compound, symmetry, theory, result, lab value
Pt2SeO, P4/mmm, r2SCAN, density 13.18 g/cm3; average nearest-neighbor distance 2.443 Å; unit-cell edge length a 3.536 Å; lattice constant c 4.887 Å; average O-site bond length (6 nearest neighbors) 2.481 Å, -
ZrPt2S3Se3, "P3m1, no. 156", r²SCAN+D3(BJ), density 7.159 g/cm3; average nearest-neighbor distance 2.505 Å; unit-cell edge length a 3.647 Å; lattice constant c 16.40 Å; average Zr-site bond length (6 nearest neighbors) 2.662 Å, -
gold silicide Au3Si, "Pm-3m, no. 221", r2SCAN, density 15.02 g/cm3; average nearest-neighbor distance 2.892 Å; unit-cell edge length a 4.090 Å; average Au-site bond length (12 nearest neighbors) 2.892 Å, -
Ba2ZnMoO6, Fm-3m, HSE06, density 6.643 g/cm3; average nearest-neighbor distance 2.125 Å; unit-cell edge length a 5.729 Å; lattice constant c 8.102 Å; average Zn-site bond length (6 nearest neighbors) 2.140 Å, a = 8.103 Å